DFT results

HSE06 predicts that K2Se5 (C2/m) has a calculated band gap of 1.55 eV.
r2SCAN+rVV10 gives an orthorhombic Au2GaSn2(010) slab (#36) (film 13.0 angstroms in thickness) a calculated band gap of 0.00 eV.
HSE06 predicts that Cu3Al (P3m1) has a calculated band gap of 0.00 eV.
r²SCAN gives monoclinic AgF4Sc (#14) a calculated band gap of 2.65 eV.
LDA predicts that orthorhombic PdTaV4 (#65) has a calculated band gap of 0.00 eV.
r²SCAN predicts that the (100) surface of LaGaAl3 (I4mm) (8.5 Å film) has a calculated band gap of 0.00 eV.
HSE12s gives an orthorhombic Ag7Pt3(110) slab (#25) (film 4.6 angstroms in thickness) a calculated band gap of 0.00 eV.
HSE06 predicts that a (001) thin film of Ag5Sc6Sn (approximately 7 Å thick, {110} in cubic notation, with copper replacing the outermost silver) has a calculated band gap of 0.00 eV.
rVV10 predicts that an atomically thin sheet of trigonal PtSSe (#164) (4-layer stack) (remark: doubtful: the gap is so narrow that the bands may be crossed or inverted) has a calculated band gap of 0.08 eV.
r2SCAN+D3(BJ)-ATM predicts that an atomically thin sheet of tetragonal Cl2O2Os (#139) (1L) has a calculated band gap of 0.00 eV.
In experiments on O3SnSr (Pnma), the band gap is 3.9 eV (powder, 295 K, UV-Vis-NIR reflectance). HSE06 gives orthorhombic O3SnSr (#63) a calculated band gap of 4.19 eV.
r2SCAN+rVV10 gives a cubic FeLiNbSn(110) slab (#216) (film 8.6 angstroms in thickness) a calculated band gap of 0.00 eV.
N12-SX gives rhombohedral C2MoTi (#166) a calculated band gap of 0.00 eV.
HISS predicts that the (100) surface of Zr2N2O (I4/mmm) (8.0 Å film) has a calculated band gap of 3.98 eV.
HSE06 predicts that the (100) surface of Cs2IrCl4Br2 (I4/mmm) (11.1 Å film) (remark: doubtful) has a calculated band gap of 0.97 eV.
GGA-PBEsol gives InGaSSe (Pmn21) a calculated band gap of 1.08 eV.
BLYP predicts that a tetragonal CrN5Ti2Zr2(110) slab (#139) (film 4.4 angstroms in thickness) has a calculated band gap of 0.00 eV.
HSE06 gives a rhombohedral Ag6Pt7(10-11) slab (#166) (film 9.0 angstroms in thickness) a calculated band gap of 0.00 eV.
GGA-PBEsol gives a (10-10) thin film of CN2Nb6 (approximately 9 Å thick, indexed in the ordered unit cell, with W on the outermost Nb sites) a calculated band gap of 0.00 eV.
SCAN gives monoclinic GaInLa2O6 (#14) a calculated band gap of 3.91 eV.
r2SCAN+rVV10 gives an atomically thin sheet of rhombohedral BiGeScTe4 (#160) (1L) a calculated band gap of 1.03 eV.
HSE06 gives the (110) surface of Au3Sn2Bi2 (C2/m) (4.0 Å film) a calculated band gap of 0.00 eV.
HSE06 gives Pd5AuAl6 (P2/m) a calculated band gap of 0.00 eV.
HISS gives orthorhombic GeRhY (#62) a calculated band gap of 0.00 eV.
HSE12s+SOC predicts that the (100) surface of Mg2IrSi2 (P4/mbm) (6.2 Å film) has a calculated band gap of 0.00 eV.
HSE06 predicts that a trigonal SiSn(10-10) slab (#164) (H-passivated thin film, t = 14.7 Å) has a calculated band gap of 1.22 eV.
r²SCAN gives a tetragonal AlGa2Zr(100) slab (#119) (film 3.9 angstroms in thickness) a calculated band gap of 0.00 eV.
vdW-DF3-opt1 gives the (110) surface of Ca2LaCu (P4mm) (5.1 Å film) a calculated band gap of 0.00 eV.
GW (G0W0@r2SCAN) gives monoclinic Br5IMg2Mn (#8) a calculated band gap of 5.27 eV.
GGA-PBEsol gives a cubic MgMnPtRh(110) slab (#216) (film 8.6 angstroms in thickness) a calculated band gap of 0.00 eV.
HISS gives orthorhombic Pd2Ta (#69) a calculated band gap of 0.00 eV.
HSE06 predicts that a (100) thin film of Al5Pd2Zr (approximately 10 Å thick, indexed in the ordered unit cell, with In on the outermost Al sites) has a calculated band gap of 0.00 eV.